Calculated properties

compound  space group  system  theory  remark  result  lab value
barium iridium zinc nitride Ba2IrZnN  P4/mmm  -1% uniaxial deformation along [110]  HISS  -  lowest optical phonon at the zone centre (negative if imaginary) 29.41 cm⁻¹  -
CoPt2Cu intermetallic  Pmmm  -  HSE06  -  lowest optical phonon at the zone centre (negative if imaginary) 79.11 cm⁻¹  -
Li2ZrF6  P-31m  -  PBEsol  -  lowest optical phonon at the zone centre (negative if imaginary) 161.0 cm⁻¹; mean lattice thermal conductivity at 300 K 3.174 W/(m K); lattice thermal conductivity across the c axis at 300 K 2.880 W/(m K); lattice thermal conductivity along the c axis at 300 K 3.762 W/(m K); mean lattice thermal conductivity at 300 K with a single isotope of each element 3.184 W/(m K)  -
thallium cadmium rhodium chloride TlCdRhCl6  P312  (10-10) biaxial strain, ε = -0.5%  r2SCAN  -  lowest optical phonon at the zone centre (negative if imaginary) 31.54 cm⁻¹  -
ordered Sn0.25Si0.75O2  P-4  -  SevenNet-l3i5+D3(BJ) (machine-learned potential)  -  lowest optical phonon at the zone centre (negative if imaginary) 29.16 cm⁻¹  -
ZrScAg8 intermetallic  P4/m  -  MACE-MPA-0 (machine-learned potential)  -  lowest optical phonon at the zone centre (negative if imaginary) 81.90 cm⁻¹  -
Cl6 Mg1 Sb1 Tl1  P312  -  PET-OMat-S (machine-learned potential)  -  lowest optical phonon at the zone centre (negative if imaginary) 32.45 cm⁻¹  -
hafnium chromium carbide HfCrC  P3m1  -  MACE-MPA-0 (machine-learned potential)  -  lowest optical phonon at the zone centre (negative if imaginary) 155.9 cm⁻¹  -
Ba2Au intermetallic  Amm2  -  PBEsol  -  lowest optical phonon at the zone centre (negative if imaginary) 48.08 cm⁻¹  -
As1 Se1 Sn2  R-3m  with the lattice vectors of Sn2AsTe  PBEsol  -  lowest optical phonon at the zone centre (negative if imaginary) -50.77 cm⁻¹  -
magnesium cadmium zinc oxide Mg2CdZn3O6  P3m1  -  r2SCAN  -  lowest optical phonon at the zone centre (negative if imaginary) 64.54 cm⁻¹; mean electronic relative permittivity 4.259; long-wavelength refractive index (mean over directions) 2.064  -
ordered Ta0.75Nb0.25  Fm-3m  -  rev-vdW-DF2  -  lowest optical phonon at the zone centre (negative if imaginary) 122.5 cm⁻¹  -
Mg2NiCu intermetallic  P4/mmm  -  PBEsol  -  lowest optical phonon at the zone centre (negative if imaginary) 122.7 cm⁻¹; resistivity from phonons at 300 K (in the basal plane) 5.655 μΩ cm; resistivity from phonons at 300 K (along c) 6.246 μΩ cm; electron-phonon coupling constant λ 0.225; electrons' mean free path at 300 K 15.72 nm  -
Ca1 Cu2 O4 Si1  I-42m  -  r2SCAN  -  lowest optical phonon at the zone centre (negative if imaginary) -52.84 cm⁻¹  -
Ta3V3N4  P4mm  -  PBEsol  -  lowest optical phonon at the zone centre (negative if imaginary) 63.92 cm⁻¹; resistivity from phonons at 300 K (in the basal plane) 25.15 μΩ cm; resistivity from phonons at 300 K (along c) 62.13 μΩ cm; electron-phonon coupling constant λ 0.564; electrons' mean free path at 300 K 4.641 nm  -
V3Mo2 intermetallic  R-3m  under uniaxial strain of -2.25% in the [0001] direction, other dimensions fixed  PBEsol  -  lowest optical phonon at the zone centre (negative if imaginary) 216.2 cm⁻¹  -
WCoRu intermetallic  Imm2  -  r2SCAN  -  lowest optical phonon at the zone centre (negative if imaginary) 119.9 cm⁻¹  -
Sr2CuO3 (distrontium cuprate)  Immm  (010) biaxial strain, ε = +1%  PBEsol  -  lowest optical phonon at the zone centre (negative if imaginary) 116.8 cm⁻¹  -
LaSe2 (lanthanum diselenide)  Immm  (010) biaxial strain, ε = +1.5%  PBEsol  -  lowest optical phonon at the zone centre (negative if imaginary) -26.08 cm⁻¹  -
Cd2 Mg1 S1 Te2  I-4m2  -  r2SCAN  -  lowest optical phonon at the zone centre (negative if imaginary) 42.74 cm⁻¹; mean lattice thermal conductivity at 300 K 5.701 W/(m K); lattice thermal conductivity across the c axis at 300 K 6.434 W/(m K); mean lattice thermal conductivity at 300 K with a single isotope of each element 5.840 W/(m K)  -
lead manganese oxide Pb2MnO3  Immm  -  HSEsol  not the ground state  lowest optical phonon at the zone centre (negative if imaginary) -111.2 cm⁻¹  -
titanium niobium gallium carbide TiNb2GaC3  R3m  -  MACE-MPA-0 (machine-learned potential)  -  lowest optical phonon at the zone centre (negative if imaginary) 32.89 cm⁻¹  -
pyroxene-type BiGaO3  -  -2.4% uniaxial deformation along [001]  r2SCAN  -  lowest optical phonon at the zone centre (negative if imaginary) 31.57 cm⁻¹; mean electronic relative permittivity 4.819; long-wavelength refractive index (mean over directions) 2.195  -
InGa3P2Sb2  C2  -  MACE-MPA-0 (machine-learned potential)  -  lowest optical phonon at the zone centre (negative if imaginary) 59.73 cm⁻¹  -
BaZn3Al intermetallic  I4mm  -  HSE06  -  lowest optical phonon at the zone centre (negative if imaginary) 61.93 cm⁻¹  -
C1 Ge3 Si2  P3m1  -  PBEsol  -  lowest optical phonon at the zone centre (negative if imaginary) 68.63 cm⁻¹  -
ordered Na0.5Li0.5AuPbTe2  P2  -2% uniaxial deformation along [100]  r2SCAN  -  lowest optical phonon at the zone centre (negative if imaginary) 18.49 cm⁻¹  -
Li1 S1 Se1 Y1  R3m  -  r2SCAN  -  lowest optical phonon at the zone centre (negative if imaginary) 131.1 cm⁻¹  -
ordered Al0.5Ga0.5N  R3m  (0001) in-plane biaxial strain of +1.6%, no out-of-plane cell relaxation  PBEsol  -  lowest optical phonon at the zone centre (negative if imaginary) 114.2 cm⁻¹; mean electronic relative permittivity 5.346; long-wavelength refractive index (mean over directions) 2.312; birefringence (extraordinary less ordinary index) -0.028  Al0.5Ga0.5N (alloy, P63mc): electronic permittivity 4.4 (film, in the basal plane, infrared ellipsometry)
Mg2 Pd1 Pt1 Si4 Sr2  C222  -  HSE06  -  lowest optical phonon at the zone centre (negative if imaginary) 75.52 cm⁻¹  -
RhNiMg2 intermetallic  P4/mmm  -  HSE06  -  lowest optical phonon at the zone centre (negative if imaginary) 110.3 cm⁻¹  -
ordered Cd0.25Hg0.25Zn0.5Se  P3m1  -  Stillinger-Weber (force field)  -  lowest optical phonon at the zone centre (negative if imaginary) 41.20 cm⁻¹  -